Formula  Space group  Case  Theory  Remark  Result  experiment
MoTi$_3$Si$_2$  Fmm2  +2% uniaxial strain along [010]  HSE06  -  lowest Γ-point phonon frequency excluding acoustic modes (imaginary reported as negative) 166.9 cm⁻¹  -
ZnGe4O9  C2  -  r2SCAN  -  average electron effective mass 0.29 m_0  -
Sn3NO4F3  R3  -  r2SCAN  -  static dielectric constant ε$_0$ 13.4  -
BaZnTe2O7  No. 40  at p = 5 GPa  PBEsol  -  mean atomic volume 13.3 A^3/atom  BaZnTe2O7 (Ama2) at ambient pressure: volume 14.12 Å³/atom (296 K, diffraction)
B$_4$P$_2$AsSb  Amm2  -  LDA  -  harmonic mean of the directional hole effective masses 0.259 m_0  -
PdAuNiSn2  P3m1  -  HSE06  -  lowest Γ-point phonon frequency excluding acoustic modes (imaginary reported as negative) 60.93 cm⁻¹  -
Cd$_3$ZnBe$_2$Te$_6$  P1  -  PBEsol  -  harmonic mean of the directional hole effective masses 0.266 m_0; Hill-averaged shear modulus G$_H$ 21.71 GPa; Young's modulus (Voigt–Reuss–Hill average) 56.59 GPa; maximum phonon frequency at Γ (simulation cell) 454.8 cm⁻¹; energy of mixing ΔE$_{mix}$ (reference states: BeCd$_2$Te$_3$ and BeZn$_2$Te$_3$, both in space group Cc) 3.692 meV per atom; Hill-averaged Poisson ratio 0.303  -
ordered Ge$_{0.3}$Si$_{0.7}$  Imm2  +1% uniaxial strain along [010]  r2SCAN+rVV10  -  mean atomic volume 20.9 A^3/atom  -
CdKRbTe$_2$  I$\bar{4}$m2  -  r2SCAN+D4  -  average electron effective mass 0.17 m_0  -
ordered GeS$_{0.5}$Te$_{0.5}$  I$\bar{4}$2d  -  PBEsol  without LO-TO splitting  ω$_{max}$(Γ) 200 cm⁻¹  -
InLiSi$_2$O$_6$  C222  -  PBEsol  without LO-TO splitting  ω$_{max}$(Γ) 1095 cm⁻¹  -
NiAs-type SnAu  -  -  PBEsol  -  elastic modulus C$_{13}$ 65.83 GPa; elastic modulus C$_{33}$ 168.6 GPa; elastic modulus C$_{44}$ 28.15 GPa; Hill-averaged Poisson ratio 0.381; polycrystalline longitudinal sound velocity 3.233 km/s; polycrystalline shear wave velocity 1.417 km/s  Poisson's ratio 0.3 (δ, bulk specimen, resonance)
Ag$_2$Sc$_2$Ba$_2$S$_4$TeSe  Amm2  -  vdW-DF  -  average electron effective mass 1.00 m_0  -
Na$_3$TeF  Pm$\bar{3}$m  -0.8% biaxial strain in the (001) plane  LDA  without LO-TO splitting  ω$_{max}$(Γ) 277 cm⁻¹  -
Al$_2$BeTe$_2$Se$_2$  P1  -  PET-OMat-S (machine-learned potential)  -  polycrystalline shear wave velocity 2.432 km/s; Debye temperature from elastic constants 270.2 K  -
ZnMg$_5$O$_6$  P$\bar{4}$m2  at 6 GPa  r2SCAN  -  unit-cell parameter a 5.480 Å; lattice parameter c 5.472 Å; mass per unit volume 2.859 g/cc; average nearest-neighbor distance 1.932 Å; smallest first-neighbour distance of zinc 1.957 Å; longest Zn bond length in the first coordination shell 1.957 Å  -
La5Ag  P4/mmm  +1% biaxial strain in the (110) plane  PET-OMat-S (machine-learned potential)  -  mean atomic volume 34.2 A^3/atom  -
TaMoAu  Cmmm  -  vdW-DF-cx  -  mean atomic volume 16.5 A^3/atom  -
Al$_5$ScN$_6$  P$\bar{4}$m2  -  PET-OMat-S (machine-learned potential)  -  lowest Γ-point phonon frequency excluding acoustic modes (imaginary reported as negative) 127.1 cm⁻¹; directionally averaged lattice thermal conductivity κ$_L$ at 300 K 102.8 W/(m K); κ$_L$ (⊥ c, 300 K) 128.5 W/(m K); lattice contribution to the c-axis thermal conductivity at 300 K 51.48 W/(m K); average lattice thermal conductivity of the isotopically pure crystal at 300 K 102.9 W/(m K)  -
ordered Ba$_{0.5}$Sr$_{0.5}$F  R$\bar{3}$m  -1.5% biaxial strain in the (0001) plane  HSE06  without LO-TO splitting  ω$_{max}$(Γ) 274 cm⁻¹  -
CdAlGaSe3Te  P1  +3% biaxial strain in the (100) plane, other dimensions held  r2SCAN  -  lowest Γ-point phonon frequency excluding acoustic modes (imaginary reported as negative) 57.93 cm⁻¹; mean clamped-ion dielectric constant 6.278; static refractive index n(0) averaged over directions 2.506  -
ordered Hf$_{0.5}$Zr$_{0.5}$N  P6$_3$/mmc  -  LDA  -  formation energy -2.23 eV atom⁻¹  -
Ag$_4$BaSb$_2$  R$\bar{3}$m  -  OFR2  -  N(E) within ~0.2 eV of E$_F$ 0.154 states/eV per atom  -
NbCu2  Immm  -  PBEsol  -  lowest Γ-point phonon frequency excluding acoustic modes (imaginary reported as negative) 126.1 cm⁻¹  -